First-principles data

[SCAN] rhombohedral lanthanum orthoferrite, without spin polarization: V/N = 11 Å3/atom [measured: LaFeO3 (Pnma): volume = 12.11 Å³/atom (diffraction)]
[GGA-PBEsol] AlGaP2 (No. 160), biaxially strained by +4.5% in the (0001) plane (remark: without LO-TO splitting): highest-frequency Γ mode without LO–TO splitting = 417 cm⁻¹
[r2SCAN+D3(BJ)] GaIn3O6 (No. 146): computed minimum vertical band gap = 2.197 eV
[PET-OMat-S (machine-learned potential)] LiNbO3 (R3m): V/N = 13 Å3/atom [measured: LiNbO3 (R3c): volume = 10.62 Å³/atom (diffraction)]